{"formula": "YMn4Si2", "sg": "Cmmm", "xc": "SevenNet-l3i5 (machine-learned potential)", "volume [Å³/atom]": 13.9}
{"formula": "CuAg3Co3", "sg": "R3m", "xc": "EAM (force field)", "volume [Å³/atom]": 14.1}
{"formula": "NbCo2", "sg": "P63/mmc", "xc": "GGA-PBEsol", "volume [Å³/atom]": 12.2, "observed": "NbCo2 (Fd-3m): volume = 12.95 Å³/atom (diffraction)"}
{"formula": "Ag4Pt3Rh4Pd", "sg": "Cm", "xc": "MACE-MPA-0 (machine-learned potential)", "volume [Å³/atom]": 15.8}